Simulation summary

With HSE06+D3(BJ), we obtain for MgAcGeBr (No. 166) (under 0.5 GPa) (remark: without LO-TO splitting) a highest phonon wavenumber at q = 0 (without LO–TO splitting) of 293 cm-1.

Calculations on Mo3AlCN (No. 164) with PET-OMAD-S (machine-learned potential) (remark: doubtful: it relaxed to a cell whose proportions differ from the given one's by over 8%) yield a lowest optical phonon frequency at Γ (imaginary shown as negative) of 55.73 cm-1.

Calculations on Mo3WS12 (No. 75) with r2SCAN+D3(BJ) (remark: doubtful: the cell and its end members may not have kept one structure) yield a formation energy referenced to the P4/ncc phases of WS3 and MoS3 of -0.116 meV/atom.

With r²SCAN, we obtain for SrNbO3 (No. 167) a volume of 13.1 Å3/atom. Measurements on SrNbO3 (Pnma) find a volume of 13.07 Å³/atom (diffraction).

Calculations on LaAuZnAs2 (No. 156) with GGA-PBEsol (remark: doubtful: the cell is unstable against strain in DFT) yield an elastic stiffness c11 of 141.2 GPa, an elastic stiffness c12 of 51.94 GPa, an elastic stiffness c13 of 46.87 GPa, an elastic stiffness c33 of 129.6 GPa and an elastic stiffness c44 of -41.49 GPa.

With LAK, we obtain for BaTeSe2 (No. 99) a volume of 33.2 Å3/atom.

Calculations on Zr2N2Se (No. 194) (biaxially strained by -0.5% in the (0001) plane) with GGA-PBEsol (remark: without LO-TO splitting) yield a highest phonon wavenumber at q = 0 (without LO–TO splitting) of 625 cm-1.

With LDA, we obtain for ZnHfN2 (No. 122) (remark: doubtful: it includes the strain energy of another functional's geometry) an E_f of -1.18 eV per atom.

With AM05, we obtain for WO3 (tungsten(VI) oxide) (No. 113) a volume of 14.0 Å3/atom. When WO3 (P21/c) is measured, the volume is 13.22 Å³/atom (diffraction).

Calculations on Hg5SSe3Te (No. 160) with GGA-PBEsol yield a volume of 29.2 Å3/atom.

Calculations on YAsTe (P4/nmm) (at 3 GPa) with HSE yield a N(E) within ~0.2 eV of EF of 0.258 states/eV per atom.

With r²SCAN, we obtain for Li4CaN2 (I41/amd) an E_f of -0.63 eV per atom.